Computed values

KNa2SbS4 (I-42m)
functional: GGA-PBEsol
heat of formation: -0.82 eV/atom

chalcopyrite copper gallium diselenide, (110) surface plane, 7.9 Å thick
functional: PET-MAD-S 1.6+D3(BJ) (machine-learned potential)
surface energy per unit area: 0.59 J m-2

InGaS2 (R3m), atomically thin sheet, layer count 1
functional: revPBE+D3(BJ)
average electron effective mass: 0.23 mₑ

InGaAl2N4 (I-4), Zn-on-Al substitution (site 2 of 2), 1 in every 8 substituted
functional: GGA-PBE
substitution energy E_sub: 4.26 eV

ZrSnS2Se2 (Pm), sheet, 3 layers
functional: PBE+D3(BJ)
average nearest-neighbor distance: 2.588 angstrom
thickness excluding van der Waals radii: 15.14 angstrom
mean spacing of neighbouring layers: 5.954 angstrom

LiCuPb (P6_3/mmc), (11-20) surface plane, 7.0 Å thick
functional: GGA-PBE
surface energy per unit area: 0.64 J m-2

WMoS3Se (Cm), atomically thin sheet, layer count 1
functional: PBE+D3(BJ)
computed band gap: 1.65 eV

TiWSi4 (F222), (110) surface plane, 4.0 Å thick
functional: GGA-PBE
DOS near E_F (about ±0.2 eV): 0.576 states/eV per atom

strontianite (strontium carbonate)
functional: GGA-PBE
computed band gap: 4.44 eV

xenotime-type lutetium phosphate
functional: r²SCAN
atomic volume: 11.5 Å3/atom
experiment: volume = 11.40 Å³/atom (diffraction)

NaAg2SbS4 (I-42m), (100) surface plane, 6.1 Å thick
functional: PET-OMAD-S (machine-learned potential)
surface energy per unit area: 0.30 J m-2

Al2Si2O7, (001) surface slab, thickness t ≈ 9 Å (ordered-cell indices), Sc substitution at the outermost Al sites
functional: PW91
VBM depth below vacuum: 3.10 eV

Ti2WSi3Ge3 (C2)
functional: LAK
DOS near E_F (about ±0.4 eV): 0.286 states/eV per atom

beta-zirconium nitride chloride, neutral Zr vacancy, 24-atom simulation cell, with respect to the elemental phases
functional: SCAN
remark: doubtful: it includes the strain energy of another functional's geometry
formation enthalpy: 12.41 eV

thortveitite-type scandium disilicate, (110) surface plane, 5.1 Å thick
functional: GGA-PBE
average nearest-neighbor distance: 1.718 angstrom
z_max − z_min of the slab's atomic positions: 4.053 angstrom
shortest interatomic contact: 1.638 angstrom

W2MoS3Se3 (Cm)
functional: rev-vdW-DF2
harmonic average of the effective mass of holes over crystal directions: 0.745 mₑ

BaO2 (Immm), neutral Ba vacancy, under -1.6% of biaxial strain in the (100) plane, 24-atom cell
functional: GGA-PBE
computed width of the largest electronic gap close to E_F: 2.227 eV
computed energy separation between the highest filled and lowest empty states: 0.000 eV

Ga8Se5S3 (Cm), neutral interstitial S, supercell size: 32 atoms
functional: r²SCAN+D3(BJ)
computed width of the largest electronic gap close to E_F: 1.310 eV
computed energy separation between the highest filled and lowest empty states: 1.310 eV

InAl3N4 (P3m1)
functional: GGA-PBEsol
heat of formation: -1.02 eV/atom

Ge3Si (P6_3mc), (10-10) surface plane, hydrogen-terminated film, 6.9 Å thick
functional: GGA-PBEsol
VBM depth below vacuum: 4.55 eV

Sc3In2N5 (C2/m), (100) surface plane, 14.0 Å thick
functional: PET-OMat-S+D3(BJ) (machine-learned potential)
surface energy per unit area: 3.15 J m-2

Hf2SnSiO8 (I-4m2)
functional: GGA-PBEsol
K_0: 212 GPa

AgBiAsI (P3m1), (11-20) surface plane, 8.5 Å thick
functional: WC
remark: doubtful: it includes the strain energy of another functional's geometry
surface energy per unit area: 0.44 J m-2

alpha-germanium monosulfide, atomically thin sheet, number of layers: 4
functional: rVV10
remark: doubtful: the k-mesh, or the interpolation on it, may be too coarse
cleavage energy: 0.52 J m-2